{"formula": "AcBiFe2O6", "sg": "Cm", "xc": "r2SCAN+rVV10", "magnetization M [μ_B/atom]": 0.00}
{"formula": "ThCoSi2", "sg": "Cmcm", "xc": "DFT (r2SCAN)", "enthalpy of formation [eV atom⁻¹]": -0.77}
{"formula": "Rh2P", "sg": "Fm-3m", "expt.": "volume = 13.85 Å³/atom (diffraction)", "xc": "DFT-PBE", "V/N [Å^3/atom]": 14.2}
{"formula": "VTcCl6", "sg": "C2", "xc": "r2SCAN+rVV10", "crystallographic density Dx [g/cm3]": 3.39, "energy relative to competing phases [meV/atom]": -39, "cohesive energy Ec [eV atom⁻¹]": 3.81}
{"formula": "MnTcO3", "sg": "R3c", "case": "double counting: following, kelvin: 600", "xc": "PBEsol+DMFT at 600 K", "relative spectral weight of the magnetic ions at the poorer edge of that gap [%]": 66}
{"formula": "PtGeTe3", "sg": "R3m", "xc": "r2SCAN+rVV10", "crystallographic density Dx [g/cm3]": 8.13, "energy relative to competing phases [meV/atom]": 37, "cohesive energy Ec [eV atom⁻¹]": 3.78, "electronic DOS g(EF) [per eV per atom]": 0.27}
{"formula": "ScRuSn", "sg": "P-62m", "xc": "DFT (r2SCAN)", "V/N [Å^3/atom]": 18.8}
{"formula": "Y2NiZnSi2", "sg": "Pmm2", "xc": "DFT (r2SCAN)", "magnetization M [μ_B/atom]": 0.00}